Th4PdPt3 (space group Pmm2)
functional: r2SCAN meta-GGA
unscreened free-electron (Drude) plasma energy: 4.66 eV
smallest principal value of unscreened ħω_p: 4.15 eV
energy of the lowest-lying plasmon: 13.63 eV
localised surface plasmon Q factor (−ε1/ε2) for 633 nm light: 0.33
αs (opaque sample): 41 %
daylight transmittance of a 10 nm film: 34 %

Ni2Fe3P6TeO24 (space group R3)
functional: r2SCAN+U
n(Ni 3d) per atom summed over filled states: 8.2
occupied Ni 3d band center relative to the valence band maximum: -3.61 eV
n(Fe 3d) per atom summed over filled states: 5.6
occupied Fe 3d band center relative to the valence band maximum: -6.38 eV
n(P 3p) per atom summed over filled states: 1.0
occupied P 3p band center relative to the valence band maximum: -5.91 eV

orthorhombic BaSbAs (space group Amm2, #38)
functional: r2SCAN+rVV10
unscreened free-electron (Drude) plasma energy: 2.80 eV
smallest principal value of unscreened ħω_p: 0.81 eV
energy of the lowest-lying plasmon: 12.05 eV
localised surface plasmon Q factor (−ε1/ε2) for 633 nm light: 0.26
αs (opaque sample): 52 %
daylight transmittance of a 10 nm film: 47 %

Sc2CoSn2 (space group I41/amd)
functional: r2SCAN meta-GGA
avg. Im ε_inter for λ from 800 to 2500 nm: 26

BaPt2 (space group P6/mmm)
functional: r2SCAN meta-GGA
E_f: -0.85 eV atom⁻¹

monoclinic MnCoCa3O6 (space group C2/c, #15)
functional: HSE06 hybrid DFT
theoretical Eg^dir: 3.60 eV
expt.: MnCoCa3O6 (R-3c): band gap = 1.73 eV (film, UV-visible absorption)

tetragonal Sn3RuBa (space group I4mm, #107)
functional: r2SCAN meta-GGA
Ba 5d partial density of states at the Fermi level per eV per Ba atom: 0.68
Ru 4d partial density of states at the Fermi level per eV per Ru atom: 1.21
Sn 5s partial density of states at the Fermi level per eV per Sn atom: 0.080
Sn 5p partial density of states at the Fermi level per eV per Sn atom: 0.53

orthorhombic Al3Cu2Ni (space group Cmmm, #65)
functional: r2SCAN meta-GGA
n(Ni 3d) per atom summed over filled states: 9.0
centre of gravity of the occupied Ni 3d states with respect to the Fermi energy: -2.75 eV
n(Cu 3d) per atom summed over filled states: 9.7
centre of gravity of the occupied Cu 3d states with respect to the Fermi energy: -4.33 eV
n(Al 3p) per atom summed over filled states: 2.5
centre of gravity of the occupied Al 3p states with respect to the Fermi energy: -4.80 eV